Calculated properties

Crystal; Symmetry; Theory; Volume [Å³/atom]; observed
monoclinic ordered Ta0.5Nb1.5O5; Cm; PBEsol; 13.8; -
monoclinic Zn3Al2O6; Cm; PBE; 10.9; -
cubic RuSi2; Fm-3m; PBE; 15.3; -
orthorhombic NiCu2; Immm; PBEsol; 11.0; -
tetragonal ordered Hf0.5Zr0.5O2; I41/a; PBE; 11.4; -
Hf2ZrTiTe8; P2/m; PBE+D3(BJ); 27.5; -
6H-zinc sulphide; -; PBE; 20.1; ZnS (10-layer polytype, P63mc): volume 19.76 Å³/atom (diffraction)
trigonal CaCd2P2; P-3m1; PET-OMAD-S+D3(BJ) (machine-learned potential); 20.7; volume 22.28 Å³/atom (diffraction)
hexagonal SrAg5; P6/mmm; PBEsol; 21.1; volume 21.29 Å³/atom (diffraction)
monoclinic ordered In0.75Al0.25Sb; Cm; LDA; 32.3; -
tetragonal ordered Sn0.5Ge0.5O2; P-421m; PBEsol; 10.8; -
tetragonal Ba2MoWO8; I-4; LDA+U; 15.7; -
rhombohedral Sb2STe2; R3m; MACE-MPA-0+D3(BJ) (machine-learned potential); 28.4; -
Li4Se3S; P3m1; r2SCAN; 18.6; -
monoclinic TaWMo2S8; Cm; r2SCAN+D3(BJ); 18.1; -
monoclinic TiSiN2O; Cc; PBE; 14.4; -